Computed values

Calculations on TiNbAl in P63/mmc with DFT (r2SCAN) yield an electronic DOS in a window of about ±0.2 eV centered on the Fermi energy of 0.422 states/eV per atom.
With DFT (PBEsol), we obtain for Ti4As4TeSe3 in C2 (remark: doubtful: it relaxed to a cell whose proportions differ from the given one's by over 8%) a computed E_gap of 0.0 eV.
Calculations on Cd3ZnTe3S in Pmm2 (-2% uniaxial strain along [001]) with hybrid DFT (HSE06) yield a computed minimum direct band gap of 1.339 eV, a strain energy of 1.086 meV/atom and a σ (uniaxial, tension positive) of -0.547 GPa.
With DFT (PBEsol), we obtain for RhCu2Zn4 in I4/mmm a bulk modulus B0 of 134 GPa.
With SOGGA, we obtain for Pd5NiHf3Mg3 in #35 an atomic volume of 17 Å³ per atom.
With DFT (PBEsol), we obtain for ZnRbCsSe in #216 a bulk modulus B0 of 16 GPa.
Calculations on Pt in #225 (+1% uniaxial strain parallel to [111]) with WC yield an electronic DOS in a window of about ±0.2 eV centered on the Fermi energy of 1.830 states/eV per atom, a mean Fermi velocity ⟨vF⟩ of 4.200 10⁵ m/s, a ħω_p (directional average) of 8.787 eV, a bare in-plane plasma frequency ωp,ab of 8.898 eV, a bare c-axis plasma frequency ωp,c of 8.561 eV and an orientation-averaged ρλ product of 3.492 10⁻¹⁶ Ω m². Experiment gives unstrained Pt (Fm-3m) a plasma energy of 5.15 eV (Drude fit by eye to infrared optical constants). Experiment gives unstrained Pt (fcc, Fm-3m) a plasma energy of 5.15 eV (optical).
Calculations on CsScSe2 in R-3m with SevenNet-l3i5 (machine-learned potential) yield an E_form of -1.6 eV atom⁻¹.